TiTc3 (space group #123)
functional: r²SCAN
energy relative to competing phases: 46 meV/atom
DOS at EF: 0.68 per eV per atom

ZnGa2GeN4 (space group #121)
functional: a calculation of effective masses (r2SCAN on HSE06's structure, without spin-orbit coupling)
average effective mass of holes with the r²SCAN functional: 0.96 m0
electron DOS mass: 0.18 m0
smallest principal value of the conduction-band effective mass tensor: 0.18 m0
maximum directional electron effective mass: 0.19 m0
splitting between the lowest and next conduction bands at the conduction band minimum: 1.62 eV
hole DOS mass: 1.27 m0

TiN (space group #194)
functional: a learned potential, which relaxed it where DFT didn't
volume V from ML-potential-only geometry optimization: 9.52 Å³/atom
MLIP formation energy of the MLIP-relaxed structure: -1.718 eV atom⁻¹
ML-predicted energy above hull at the ML-relaxed geometry: 78 meV/atom

NbVO2(PO4)2 (space group #85)
functional: DD-r2SCANH with spin-orbit coupling
calculated band-gap energy: 4.30 eV

MgBe4S5 (space group C2)
functional: r²SCAN
remark: without LO-TO splitting
highest-frequency Γ mode without LO–TO splitting: 631 cm-1

KFeSe2 (space group #15)
functional: r²SCAN
mean atomic volume: 28.1 Å³/atom

RbCd(NO2)3 (space group #146)
functional: G₀W₀@r2SCAN
lowest direct QP gap from one-shot GW starting from r2SCAN: 5.68 eV
difference between the direct and fundamental band gaps (G0W0 from r2SCAN): 0.00 eV

Zr3InH (space group Pm-3m)
functional: r²SCAN
heat of formation: -0.43 eV atom⁻¹

Sr13Sn5Te18 (space group #8), gap: HSE06, wavelength: 589, thickness: 500
functional: r2SCAN+rVV10 with independent particles and HSE06's gap, where absorption reaches 1 per μm
optical absorption edge taken at α = 1 μm⁻¹: 1.48 eV

δ′-NbN (space group P63/mmc)
functional: r²SCAN
net spin moment: 0.00 Bohr magnetons per atom

Cu2ScS4 (space group #164)
functional: linear response in PBEsol
electron-phonon mass enhancement parameter λ: 0.18

CsCl-type ScPd
functional: r²SCAN
lowest principal value of ρe-ph at 300 K from the r2SCAN functional: 10.77 μΩ·cm

ScRh6P4 (space group #187)
functional: GGA-PBE
net spin moment: 0.00 Bohr magnetons per atom

monoclinic ScOF (space group P21/c)
functional: HSE
net spin moment: 0.00 Bohr magnetons per atom

Ba2YTaO6 (space group #225)
functional: a calculation of effective masses (r2SCAN on HSE06's structure, without spin-orbit coupling)
hole effective mass in the lightest direction: 2.21 m0
hole effective mass in the heaviest direction: 2.21 m0
energy separation between the highest and second-highest valence bands at the VBM k-point: 0.00 eV
smallest splitting between the lowest and next conduction bands near the conduction band minimum: 0.00 eV
minimum energy spacing between the highest and second-highest valence bands near the band edge: 0.00 eV

RbVB2O6 (space group #33)
functional: HSE
calculated direct gap Eg^dir: 4.08 eV

BSeF (space group #38)
functional: r2SCAN+rVV10
heat of formation: -1.35 eV atom⁻¹

HfSn2O4 (space group P21/c)
functional: r²SCAN
mean atomic volume: 17.1 Å³/atom

NaMg2In4 (space group #123)
functional: r²SCAN
heat of formation: -0.11 eV atom⁻¹

Rh2Si (space group #62)
functional: r²SCAN
density ρ: 9.86 g/cm^3
energy relative to competing phases: -33 meV/atom
cohesive energy: 5.93 eV atom⁻¹
DOS at EF: 0.75 per eV per atom
experimental value: density 9.9 g/cm³ (α-Co2Si type)

Na4MoO5 (space group I4)
functional: r²SCAN
net spin moment: 0.00 Bohr magnetons per atom

NaBF4 (space group #88)
functional: HSE
mean atomic volume: 11.3 Å³/atom
experimental value: NaBF4 (Cmcm): volume 12.11 Å³/atom (diffraction)

BaPtV2O8 (space group #12)
functional: r²SCAN
calculated band-gap energy: 2.06 eV

NaLi2Ge (space group #225)
functional: r²SCAN
calculated band-gap energy: 0.00 eV

K2Be2TeS4 (space group #12)
functional: r2SCAN+rVV10
lowest optical phonon frequency ω_opt(Γ): 85 cm-1
ω_max(Γ) with LO–TO splitting: 609 cm-1

K2VO2(BO3) (space group #6)
functional: r²SCAN
heat of formation: -2.39 eV atom⁻¹

Na3TlPt2Se4 (space group #4)
functional: HSE06 with spin-orbit coupling
HSE06 spin splitting at the conduction band minimum: 29 meV
ΔE_valley (VBM, HSE06): 0.000 meV
HSE06+SOC band gap indirectness (E_dir − Eg): 0.24 eV

Na2SnBi (space group #123)
functional: r2SCAN+rVV10, from the optical spectrum
conduction-electron plasma energy: 7.35 eV

KNa2NiSn3 (space group #63)
functional: r2SCAN+rVV10
density ρ: 4.12 g/cm^3
energy relative to competing phases: 104 meV/atom
cohesive energy: 2.83 eV atom⁻¹
DOS at EF: 0.24 per eV per atom

Cs2KWO3F3 (space group #160)
functional: at 0 K, r2SCAN
largest component of the clamped Pockels tensor: 1.19 pm/V
clamped n³r along the optimal direction: 4.6 pm/V
highest ratio of constant-strain n³r to relative permittivity along the field: 0.71 pm/V

La2IClO6 (space group #18), element: I
functional: a learned potential, harmonic, on a structure that the potential relaxed and DFT didn't
MLIP-predicted lowest ω_opt(Γ) (< 0 if imaginary): 29 cm-1
highest zone-centre mode wavenumber from an ML force field neglecting LO/TO splitting: 768 cm-1
MLIP-predicted frequency of the softest cell-doubling mode (negative for an unstable mode): 20 cm-1
largest imaginary phonon frequency from a machine-learning potential (given as negative, 0 if none): 0 cm-1
MLIP maximum phonon frequency: 788 cm-1
mean phonon frequency ⟨ω⟩ (MLIP): 340 cm-1

CaPb2O3 (space group Immm)
functional: HSE
calculated band-gap energy: 1.23 eV